Simulation summary

Crystal; Symmetry; System; Method; Remark; Result; experimental value
Ag4Tl4S6TeSe; P1; -; r²SCAN; -; "lattice constant a 7.312 Å; lattice constant b 7.355 Å; lattice constant c 8.532 Å; density 6.304 g/cm³; mean distance to the nearest neighbour 2.567 Å"; -
TaNbS; P4mm; -; r2SCAN+D3(BJ); -; "lattice constant a 3.316 Å; lattice constant c 9.179 Å; density 10.06 g/cm³; mean distance to the nearest neighbour 2.571 Å"; -
Sc4CSeS2; P-1; +1.2% biaxial strain in the (001) plane; r²SCAN; -; "lattice constant a 7.266 Å; lattice constant b 7.352 Å; lattice constant c 7.318 Å; density 3.993 g/cm³; mean distance to the nearest neighbour 2.463 Å; shortest distance from C to its first shell of neighbours 2.310 Å"; -
Sr2CuF6; Cmce; -1% uniaxial strain along [100]; r²SCAN; -; "lattice constant a 16.27 Å; lattice constant b 5.742 Å; lattice constant c 5.738 Å; density 4.372 g/cm³; mean distance to the nearest neighbour 2.145 Å; shortest distance from Cu to its first shell of neighbours 1.890 Å"; "Sr2CuF6 (Cmce): a = 16.446, b = 5.708, c = 5.708 Å (diffraction, on the paper's own axes); unstrained Sr2CuF6 (P-4b2): density = 4.29 g/cm³ (powder, direct density measurement)"
V2PdCu; P4/mmm; -; r²SCAN; -; "lattice constant a 3.631 Å; lattice constant c 3.971 Å; density 8.622 g/cm³; mean distance to the nearest neighbour 2.567 Å; shortest distance from V to its first shell of neighbours 2.567 Å; longest distance from V to its first shell of neighbours 2.690 Å"; -
Ge4SSe3; Cmmm; -; r²SCAN; -; "lattice constant a 7.872 Å; lattice constant b 11.12 Å; lattice constant c 3.932 Å; density 5.399 g/cm³; mean distance to the nearest neighbour 2.762 Å"; -
LaLiCdAs2; P3m1; -0.75% biaxial strain in the (0001) plane; HSE06; -; "lattice constant a 4.372 Å; lattice constant c 7.169 Å; density 5.712 g/cm³; mean distance to the nearest neighbour 2.752 Å; shortest distance from Li to its first shell of neighbours 2.673 Å; longest distance from Li to its first shell of neighbours 3.091 Å"; -
InSb2Se4; C2/m; C2/m order with 40% unlike pairs; rev-vdW-DF2; -; "lattice constant a 7.114 Å; lattice constant b 4.122 Å; lattice constant c 12.85 Å; density 6.051 g/cm³; mean distance to the nearest neighbour 2.865 Å"; -
ZnTa2O6; P42/mnm; -; PBEsol; -; "lattice constant a 4.747 Å; lattice constant c 9.167 Å; density 8.414 g/cm³; mean distance to the nearest neighbour 1.993 Å"; -
PbZn2O3; Immm; at 5 GPa; HSE06; -; "lattice constant a 3.324 Å; lattice constant b 4.214 Å; lattice constant c 10.46 Å; density 8.751 g/cm³; mean distance to the nearest neighbour 2.105 Å; shortest distance from Zn to its first shell of neighbours 1.966 Å"; -
Na4GaCl5; C2/m; -; HSE06; -; "lattice constant a 13.52 Å; lattice constant b 4.041 Å; lattice constant c 10.01 Å; density 2.369 g/cm³; mean distance to the nearest neighbour 2.830 Å; β of the conventional cell 119.7 °"; -
HfTiZr2O2; P1; at 4.5 GPa; r²SCAN; -; "lattice constant a 5.963 Å; lattice constant b 5.966 Å; lattice constant c 6.314 Å; density 8.374 g/cm³; mean distance to the nearest neighbour 2.220 Å; shortest distance from Zr to its first shell of neighbours 2.239 Å"; -
SrCaSSe; R3m; -; PBEsol; -; "lattice constant a 4.187 Å; lattice constant c 20.55 Å; density 3.813 g/cm³; mean distance to the nearest neighbour 2.920 Å"; -
Al2Te2ClBr; Cm; -; HSE06+D3; -; "lattice constant a 15.36 Å; lattice constant b 4.063 Å; lattice constant c 6.544 Å; density 3.455 g/cm³; mean distance to the nearest neighbour 2.337 Å; β of the conventional cell 92.16 °"; -
Ag2HgSnSTe3; Cm; -0.8% biaxial strain in the (010) plane; r²SCAN; -; "lattice constant a 8.750 Å; lattice constant b 9.068 Å; lattice constant c 7.616 Å; density 6.345 g/cm³; mean distance to the nearest neighbour 2.622 Å; shortest distance from S to its first shell of neighbours 2.441 Å"; -
C28H20F4N6; P21/m; -; rVV10; doubtful; "lattice constant a 6.614 Å; lattice constant c 8.214 Å; shortest distance from F to its first shell of neighbours 1.361 Å; longest distance from F to its first shell of neighbours 1.361 Å"; a = 6.585, b = 22.91, c = 8.31 Å (single crystal, 100 K, synchrotron single-crystal X-ray diffraction, on the paper's own axes)